Crystal  Space group  Case  experimental value  Functional  Remark  Result
hexagonal Pr2MoN2O2  P-6m2, hexagonal  2.5 GPa  -  GGA-PBE  -  net magnetization 0.7 μB per atom
L12 AuAg3  Pm-3m  -  -  GGA-PBE  without LO-TO splitting  maximum zone-center phonon frequency (no LO-TO splitting) 154 1/cm
tetragonal NiFe  I41/amd, tetragonal  -  NiFe (alloy, Fm-3m): saturation moment per atom = 1.64 μB (magnetic induction)  GGA-PBE  -  net magnetization 1.6 μB per atom
tetragonal YSc2InN4  I4/mmm, tetragonal  -  -  GGA-PBEsol  -  a 4.641 Å; cell length c 9.213 Å; density ρ 5.852 g/cc; average nearest-neighbour interatomic distance 2.303 Å; minimum first-shell distance around Sc 2.303 Å; largest Sc–ligand distance in the first coordination shell 2.321 Å
Ba2CuTlO5  P4/mmm  +3% biaxial strain in the (001) plane  unstrained Ba2CuTlO5 (P4/mmm): volume = 15.71 Å³/atom (diffraction)  MACE-MPA-0 (machine-learned potential)  -  average volume per atom 17 Å³ per atom
WZ InP  -  uniaxial strain ∥ [0001]: +3%  InP (F-43m): highest zone-centre phonon = 304 cm⁻¹ (at room temperature, by Raman scattering, on a single crystal)  Vashishta (force field)  without LO-TO splitting  maximum zone-center phonon frequency (no LO-TO splitting) 340 1/cm
Cd5S2SeTe2  I-4m2  -  -  HSE06+D3(BJ)  -  calculated band gap 1.2 eV
MnSbSe2I  C2/m  +4.5% biaxial strain in the (001) plane  unstrained MnSbSe2I (C2/m): volume = 27.15 Å³/atom (153 K, diffraction)  MACE-MPA-0 (machine-learned potential)  -  average volume per atom 30 Å³ per atom
MnBr2  -  two-dimensional (2D) nanosheet, in-plane strain: +1%, biaxial  -  r2SCAN0  -  maximum local spin moment 4.624 μ_B
monoclinic MnNiB2P2  Pm, monoclinic  under biaxial strain of +2.4% in the (010) plane, other dimensions fixed  -  GGA-PBEsol  -  net magnetization 0.3 μB per atom
orthorhombic ordered Ba0.5Sr0.5Hf0.5Ti0.5O3  Pmmm, orthorhombic  +1% isotropic strain within the (100) plane  -  GGA-PBEsol  -  average volume per atom 13 Å³ per atom
Ni2B  I4/mcm  +2% biaxial strain in the (110) plane  unstrained Ni2B (CuAl2 type, I4/mcm): density = 7.9 g/cm³; unstrained Ni2B (I4/mcm): a = 4.992, c = 4.247 Å  GGA-PBE  -  a 4.989 Å; cell length c 4.350 Å; density ρ 7.871 g/cc; average nearest-neighbour interatomic distance 2.138 Å; minimum first-shell distance around B 2.124 Å; largest B–ligand distance in the first coordination shell 2.175 Å
NiAs-type FeTe  -  -  volume = 17.67 Å³/atom (diffraction)  GGA-PBEsol  -  average volume per atom 17 Å³ per atom
tetragonal RbGa3  I-4m2, tetragonal  under biaxial strain of +2.4% in the (100) plane, other dimensions fixed  -  HSE06@PBE  doubtful: the step to a band edge, which was taken from another method's bands, may not hold here  calculated lowest direct bandgap 0.366 eV
hexagonal YPt5  P6/mmm, hexagonal  -  -  GGA-PBEsol  -  average volume per atom 18 Å³ per atom
cubic ordered CdTe0.25S0.75  P-43m, cubic  uniaxial strain ∥ [111]: +1.6%  -  Stillinger-Weber (force field)  -  average volume per atom 27 Å³ per atom
monoclinic CdSn5S6  Pm, monoclinic  under biaxial strain of +1.5% in the (010) plane, other dimensions fixed  -  rVV10  -  directionally averaged hole effective mass (harmonic mean) 0.470 mₑ; strain energy Es 2.318 meV atom⁻¹; mean in-plane normal stress in the tension-positive convention 0.929 GPa
rhombohedral ScYO3  R3c, rhombohedral  uniaxial strain ∥ [0001]: -0.75%  unstrained ScYO3 (perovskite, Pnma): density = 4.931 g/cm³ (from unit-cell volume)  r²SCAN  -  a 5.580 Å; cell length c 14.30 Å; density ρ 4.698 g/cc; average nearest-neighbour interatomic distance 2.104 Å; minimum first-shell distance around O 2.072 Å; largest O–ligand distance in the first coordination shell 2.359 Å
orthorhombic NaV2O5  Cmcm, orthorhombic  -  -  r2SCAN+rVV10  doubtful: it includes the strain energy of another functional's geometry  formation enthalpy -2.5 eV atom⁻¹
monoclinic Cu3Al2  C2/m, monoclinic  under biaxial strain of +1.5% in the (001) plane, other dimensions fixed  -  GGA-PBEsol  -  average nearest-neighbour interatomic distance 2.544 Å; minimum first-shell distance around Cu 2.544 Å; largest Cu–ligand distance in the first coordination shell 3.319 Å
orthorhombic MnFePtPd  Pmmm, orthorhombic  -  -  PET-OMat-S (machine-learned potential)  not the ground state; without LO-TO splitting  maximum zone-center phonon frequency (no LO-TO splitting) 231 1/cm
Sc2InAlN4  C2/m  +4.5% shear strain between [100] and [010]  -  GGA-PBE  -  calculated lowest direct bandgap 1.810 eV
trigonal ordered Mg0.25Zn0.75S  P3m1, trigonal  +1% isotropic strain within the (0001) plane  Mg0.25Zn0.75S (alloy, P63mc): band gap = 3.95 eV (film, 300 K, optical transmission)  HSEsol  -  calculated band gap 3.4 eV
tetragonal ordered Hf0.5Zr0.5SiO4  I-4m2, tetragonal  -  -  GGA-PBEsol  -  calculated lowest direct bandgap 4.990 eV
orthorhombic ordered Sn0.5Ge0.5O2  Pmn21, orthorhombic  -1% isotropic strain within the (010) plane  -  rigid-ion Morse (force field)  -  strain energy Es 2.622 meV atom⁻¹; mean in-plane normal stress in the tension-positive convention -3.985 GPa
14H-SiC  P3m1  +1.5% biaxial strain in the (10-10) plane, other dimensions held  -  PET-OMat-S (machine-learned potential)  -  strain energy Es 7.803 meV atom⁻¹; mean in-plane normal stress in the tension-positive convention 7.699 GPa
ScAl7N8  Pm  -  -  PBEsol0  -  calculated band gap 5.8 eV
cubic perovskite YAlO3  -  7.5 GPa  -  SCAN  -  calculated lowest direct bandgap 4.029 eV
Sr3O2Se  P-3m1  -  -  r²SCAN  -  calculated band gap 2.1 eV
AgCuAl2  P4mm  -  -  rev-vdW-DF2  -  density ρ 6.118 g/cc; average nearest-neighbour interatomic distance 2.682 Å; a 2.806 Å; cell length c 7.770 Å; avg. NN distance at the Al site (13 neighbors) 2.878 Å
tetragonal CaTiO2Se  P4/mmm, tetragonal  -  -  GGA-PBE  -  elastic stiffness constant C33 141.6 GPa; elastic stiffness constant C44 33.35 GPa; Poisson's ratio νH in the Hill approximation 0.252; vL (polycrystal) 6.814 km/s; transverse sound velocity vt of the polycrystalline aggregate 3.923 km/s; Debye temperature ΘD from the average sound velocity 513.0 K
2H-WSSe  P63mc  -  -  r2SCAN+D3(BJ)  -  average volume per atom 19 Å³ per atom